At the Boltzmann equation in the hybrid HSE06 level, Zn2TaN3 (Cmc21) shows an off-diagonal fraction κOD/κL at room temperature from phonon Boltzmann transport at the HSE06 level of 0.86 %, a ratio of largest to smallest principal lattice thermal conductivity at room temperature from the phonon Boltzmann equation at the HSE06 level of 1.18, a lowest principal lattice thermal conductivity (LTC) at room temperature from an HSE06 phonon BTE calculation of 20.47 W/(m·K), an average phonon linewidth-to-frequency ratio at room temperature from the Boltzmann transport equation with HSE06 of 0.98 %, a mean phonon thermal conductivity at room temperature from Boltzmann transport with the HSE06 hybrid functional of 21.89 W/(m·K) and a HSE06 mean lattice thermal conductivity κ_lat at room temperature including boundary scattering in 50 nm grains of 8.1 W/(m·K).
At the Boltzmann equation in the hybrid HSE06 level, α-V2Cu3O8 shows an off-diagonal fraction κOD/κL at room temperature from phonon Boltzmann transport at the HSE06 level of 4.88 % and an average phonon linewidth-to-frequency ratio at room temperature from the Boltzmann transport equation with HSE06 of 1.79 %.
According to Boltzmann equation in the hybrid HSE06, ScCuBaS3 (Cmcm, #63) has an off-diagonal fraction κOD/κL at room temperature from phonon Boltzmann transport at the HSE06 level of 6.09 %, a ratio of largest to smallest principal lattice thermal conductivity at room temperature from the phonon Boltzmann equation at the HSE06 level of 1.89, a lowest principal lattice thermal conductivity (LTC) at room temperature from an HSE06 phonon BTE calculation of 2.16 W/(m·K), an average phonon linewidth-to-frequency ratio at room temperature from the Boltzmann transport equation with HSE06 of 2.36 % and an average lattice thermal conductivity at room temperature (HSE06) of 2.9 W/(m·K).
At the Boltzmann equation in the hybrid HSE06 level, Ga3CuAs2Te2 (P-4m2, #115) shows an off-diagonal fraction κOD/κL at room temperature from phonon Boltzmann transport at the HSE06 level of 0.55 %, a ratio of the largest to the smallest principal lattice thermal conductivity at room temperature calculated with the HSE06 hybrid functional of 1.87, a lowest principal lattice thermal conductivity κ_lat at room temperature with the HSE06 hybrid functional of 7.31 W/(m·K), a mean phonon Γ/ω (HSE06, 300 K) of 0.7 % and a mean phonon thermal conductivity at room temperature from Boltzmann transport with the HSE06 hybrid functional of 11.54 W/(m·K).
According to Boltzmann equation in the hybrid HSE06, ZrMgN2 (P3m1, #156) has an off-diagonal fraction κOD/κL at room temperature from phonon Boltzmann transport at the HSE06 level of 0.80 %, a ratio of largest to smallest principal lattice thermal conductivity at room temperature from the phonon Boltzmann equation at the HSE06 level of 1.28, a lowest principal lattice thermal conductivity (LTC) at room temperature from an HSE06 phonon BTE calculation of 18.91 W/(m·K), an average phonon linewidth-to-frequency ratio at room temperature from the Boltzmann transport equation with HSE06 of 1.37 % and an average lattice thermal conductivity at room temperature (HSE06) of 22.5 W/(m·K).
At the Boltzmann equation in the hybrid HSE06 level, BeGeAsP (Cc, #9) shows an off-diagonal fraction κOD/κL at room temperature from phonon Boltzmann transport at the HSE06 level of 0.09 %, a ratio of largest to smallest principal lattice thermal conductivity at room temperature from the phonon Boltzmann equation at the HSE06 level of 1.10, a lowest principal lattice thermal conductivity (LTC) at room temperature from an HSE06 phonon BTE calculation of 50.37 W/(m·K), an average phonon linewidth-to-frequency ratio at room temperature from the Boltzmann transport equation with HSE06 of 0.27 % and an average lattice thermal conductivity at room temperature (HSE06) of 52.3 W/(m·K).
At the Boltzmann equation in the hybrid HSE06 level, Gd6MnPo2 (P-62m) shows an off-diagonal fraction κOD/κL at room temperature from phonon Boltzmann transport at the HSE06 level of 9.00 % and a mean phonon Γ/ω (HSE06, 300 K) of 2.0 %.
According to Boltzmann equation in the hybrid HSE06, cubic Y2O3 (Ia-3, #206) has an off-diagonal fraction κOD/κL at room temperature from phonon Boltzmann transport at the HSE06 level of 7.09 %, a ratio of largest to smallest principal lattice thermal conductivity at room temperature from the phonon Boltzmann equation at the HSE06 level of 1.00, a lowest principal lattice thermal conductivity κ_lat at room temperature with the HSE06 hybrid functional of 12.93 W/(m·K), an average phonon linewidth-to-frequency ratio at room temperature from the Boltzmann transport equation with HSE06 of 1.37 % and a mean phonon thermal conductivity at room temperature from Boltzmann transport with the HSE06 hybrid functional of 12.93 W/(m·K). When it is measured, the thermal conductivity is 12.8 W/(m K) (295 K).
According to Boltzmann equation in the hybrid HSE06, YLaO3 (Ibca, #73) has an off-diagonal fraction κOD/κL at room temperature from phonon Boltzmann transport at the HSE06 level of 10.36 %, a ratio of largest to smallest principal lattice thermal conductivity at room temperature from the phonon Boltzmann equation at the HSE06 level of 1.13, a lowest principal lattice thermal conductivity (LTC) at room temperature from an HSE06 phonon BTE calculation of 5.35 W/(m·K), an average phonon linewidth-to-frequency ratio at room temperature from the Boltzmann transport equation with HSE06 of 2.30 % and an average lattice thermal conductivity at room temperature (HSE06) of 5.62 W/(m·K).
At the Boltzmann equation in the hybrid HSE06 level, PbAl2O7B2 (R32, #155) shows an off-diagonal fraction κOD/κL at room temperature from phonon Boltzmann transport at the HSE06 level of 18.00 %, a ratio of largest to smallest principal lattice thermal conductivity at room temperature from the phonon Boltzmann equation at the HSE06 level of 1.58, a lowest principal lattice thermal conductivity (LTC) at room temperature from an HSE06 phonon BTE calculation of 1.50 W/(m·K), an average phonon linewidth-to-frequency ratio at room temperature from the Boltzmann transport equation with HSE06 of 4.60 % and an average lattice thermal conductivity at room temperature (HSE06) of 2.07 W/(m·K).
At the Boltzmann equation in the hybrid HSE06 level, CdCa4Se5 (R3m, #160) shows an off-diagonal fraction κOD/κL at room temperature from phonon Boltzmann transport at the HSE06 level of 3.51 %, a ratio of largest to smallest principal lattice thermal conductivity at room temperature from the phonon Boltzmann equation at the HSE06 level of 1.90, a lowest principal lattice thermal conductivity (LTC) at room temperature from an HSE06 phonon BTE calculation of 2.23 W/(m·K), an average phonon linewidth-to-frequency ratio at room temperature from the Boltzmann transport equation with HSE06 of 1.90 %, a mean phonon thermal conductivity at room temperature from Boltzmann transport with the HSE06 hybrid functional of 3.57 W/(m·K) and a HSE06 mean lattice thermal conductivity κ_lat at room temperature including boundary scattering in 20 nm grains of 1.8 W/(m·K).
At the Boltzmann equation in the hybrid HSE06 level, Cr5P4O16 (P-1, #2) shows an off-diagonal fraction κOD/κL at room temperature from phonon Boltzmann transport at the HSE06 level of 10.27 % and an average phonon linewidth-to-frequency ratio at room temperature from the Boltzmann transport equation with HSE06 of 1.91 %.
According to Boltzmann equation in the hybrid HSE06, AuCrSe2 (R-3m) has an off-diagonal fraction κOD/κL at room temperature from phonon Boltzmann transport at the HSE06 level of 0.38 % and an average phonon linewidth-to-frequency ratio at room temperature from the Boltzmann transport equation with HSE06 of 0.82 %.
According to Boltzmann equation in the hybrid HSE06, beta-Si3N4 (P63/m) has an off-diagonal fraction κOD/κL at room temperature from phonon Boltzmann transport at the HSE06 level of 0.10 %, a ratio of largest to smallest principal lattice thermal conductivity at room temperature from the phonon Boltzmann equation at the HSE06 level of 2.36, a lowest principal lattice thermal conductivity (LTC) at room temperature from an HSE06 phonon BTE calculation of 137.90 W/(m·K), an average phonon linewidth-to-frequency ratio at room temperature from the Boltzmann transport equation with HSE06 of 0.17 %, a mean phonon thermal conductivity at room temperature from Boltzmann transport with the HSE06 hybrid functional of 200.31 W/(m·K) and a HSE06 mean lattice thermal conductivity κ_lat at room temperature including boundary scattering in 20 nm grains of 24.6 W/(m·K). Experimentally, it has a thermal conductivity of 20 W/(m K) (ceramic, 298 K, hot-pressed 1900 °C, 4 wt% Y2O3 additive).
At the Boltzmann equation in the hybrid HSE06 level, SnCdAg2Te3S (Cm, #8) shows an off-diagonal fraction κOD/κL at room temperature from phonon Boltzmann transport at the HSE06 level of 6.30 %, a ratio of largest to smallest principal lattice thermal conductivity at room temperature from the phonon Boltzmann equation at the HSE06 level of 1.21, a lowest principal lattice thermal conductivity (LTC) at room temperature from an HSE06 phonon BTE calculation of 1.11 W/(m·K), an average phonon linewidth-to-frequency ratio at room temperature from the Boltzmann transport equation with HSE06 of 5.36 % and an average lattice thermal conductivity at room temperature (HSE06) of 1.2 W/(m·K).
According to Boltzmann equation in the hybrid HSE06, Sc3GaO6 (R-3) has an off-diagonal fraction κOD/κL at room temperature from phonon Boltzmann transport at the HSE06 level of 6.55 %, a ratio of largest to smallest principal lattice thermal conductivity at room temperature from the phonon Boltzmann equation at the HSE06 level of 1.08, a lowest principal lattice thermal conductivity (LTC) at room temperature from an HSE06 phonon BTE calculation of 11.68 W/(m·K), a mean phonon Γ/ω (HSE06, 300 K) of 1.6 % and an average lattice thermal conductivity at room temperature (HSE06) of 12.33 W/(m·K).
According to Boltzmann equation in the hybrid HSE06, BaSi6ON8 (Imm2, #44) has an off-diagonal fraction κOD/κL at room temperature from phonon Boltzmann transport at the HSE06 level of 2.20 %, a mean phonon Γ/ω (HSE06, 300 K) of 0.7 % and an average lattice thermal conductivity at room temperature (HSE06) of 14.93 W/(m·K).
According to Boltzmann equation in the hybrid HSE06, PbTi2O6 (C2/m) has an off-diagonal fraction κOD/κL at room temperature from phonon Boltzmann transport at the HSE06 level of 10.01 %, a ratio of the largest to the smallest principal lattice thermal conductivity at room temperature calculated with the HSE06 hybrid functional of 1.53, a lowest principal lattice thermal conductivity κ_lat at room temperature with the HSE06 hybrid functional of 4.49 W/(m·K), a mean phonon Γ/ω (HSE06, 300 K) of 3.3 % and a mean phonon thermal conductivity at room temperature from Boltzmann transport with the HSE06 hybrid functional of 5.38 W/(m·K).
At the Boltzmann equation in the hybrid HSE06 level, CaAl2O4 (P21/m) shows an off-diagonal fraction κOD/κL at room temperature from phonon Boltzmann transport at the HSE06 level of 3.62 %, a ratio of largest to smallest principal lattice thermal conductivity at room temperature from the phonon Boltzmann equation at the HSE06 level of 1.81, a lowest principal lattice thermal conductivity κ_lat at room temperature with the HSE06 hybrid functional of 11.57 W/(m·K), an average phonon linewidth-to-frequency ratio at room temperature from the Boltzmann transport equation with HSE06 of 1.10 % and a mean phonon thermal conductivity at room temperature from Boltzmann transport with the HSE06 hybrid functional of 15.97 W/(m·K).
According to Boltzmann equation in the hybrid HSE06, calcite-type AlBO3 has an off-diagonal fraction κOD/κL at room temperature from phonon Boltzmann transport at the HSE06 level of 1.09 %, a ratio of largest to smallest principal lattice thermal conductivity at room temperature from the phonon Boltzmann equation at the HSE06 level of 1.06, a lowest principal lattice thermal conductivity (LTC) at room temperature from an HSE06 phonon BTE calculation of 40.64 W/(m·K), a mean phonon Γ/ω (HSE06, 300 K) of 0.6 % and a mean phonon thermal conductivity at room temperature from Boltzmann transport with the HSE06 hybrid functional of 42.19 W/(m·K).
According to Boltzmann equation in the hybrid HSE06, MgB2O4 (C2/c, #15) has an off-diagonal fraction κOD/κL at room temperature from phonon Boltzmann transport at the HSE06 level of 2.68 %, a ratio of the largest to the smallest principal lattice thermal conductivity at room temperature calculated with the HSE06 hybrid functional of 2.5, a lowest principal lattice thermal conductivity κ_lat at room temperature with the HSE06 hybrid functional of 11.32 W/(m·K), a mean phonon Γ/ω (HSE06, 300 K) of 0.9 % and a mean phonon thermal conductivity at room temperature from Boltzmann transport with the HSE06 hybrid functional of 19.03 W/(m·K).
At the Boltzmann equation in the hybrid HSE06 level, thorite (ThSiO4) shows an off-diagonal fraction κOD/κL at room temperature from phonon Boltzmann transport at the HSE06 level of 1.92 %, a ratio of largest to smallest principal lattice thermal conductivity at room temperature from the phonon Boltzmann equation at the HSE06 level of 1.34, a lowest principal lattice thermal conductivity (LTC) at room temperature from an HSE06 phonon BTE calculation of 13.97 W/(m·K), a mean phonon Γ/ω (HSE06, 300 K) of 0.9 % and a mean phonon thermal conductivity at room temperature from Boltzmann transport with the HSE06 hybrid functional of 15.55 W/(m·K).
At the Boltzmann equation in the hybrid HSE06 level, ZrS2O8 (Pnma, #62) shows an off-diagonal fraction κOD/κL at room temperature from phonon Boltzmann transport at the HSE06 level of 46.03 %, a ratio of largest to smallest principal lattice thermal conductivity at room temperature from the phonon Boltzmann equation at the HSE06 level of 1.39, a lowest principal lattice thermal conductivity (LTC) at room temperature from an HSE06 phonon BTE calculation of 1.13 W/(m·K), an average phonon linewidth-to-frequency ratio at room temperature from the Boltzmann transport equation with HSE06 of 6.67 % and an average lattice thermal conductivity at room temperature (HSE06) of 1.32 W/(m·K).
At the Boltzmann equation in the hybrid HSE06 level, Zn2GeS4 (I-42m, #121) shows an off-diagonal fraction κOD/κL at room temperature from phonon Boltzmann transport at the HSE06 level of 0.65 %, a ratio of largest to smallest principal lattice thermal conductivity at room temperature from the phonon Boltzmann equation at the HSE06 level of 1.62, a lowest principal lattice thermal conductivity (LTC) at room temperature from an HSE06 phonon BTE calculation of 10.49 W/(m·K), an average phonon linewidth-to-frequency ratio at room temperature from the Boltzmann transport equation with HSE06 of 1.46 % and an average lattice thermal conductivity at room temperature (HSE06) of 12.7 W/(m·K).